{"formula": "cesium silver bismuth chloride double perovskite", "sg": "Fm3̄m, #225", "xc": "r2SCAN+rVV10", "remark": "without LO-TO splitting", "top zone-centre optical mode [cm^-1]": 286, "lab value": "highest zone-centre phonon 280 cm⁻¹ (single crystal, Raman spectroscopy at 532 nm)"}
{"formula": "Cu₂AuInS₄", "sg": "I4̄2m, #121", "xc": "r²SCAN", "remark": "without LO-TO splitting", "top zone-centre optical mode [cm^-1]": 325}